First-principles data

InGa$_2$Sb$_3$ (I$\bar{4}$m2) by PET-MAD-S 1.6 (machine-learned potential) => volume 30.9 Å³/atom
1T-SnSe2 (P-3m1) by CHGNet 0.3.0+D3(BJ) (machine-learned potential) => volume 24.6 Å³/atom; vs expt.: volume 25.73 Å³/atom (diffraction)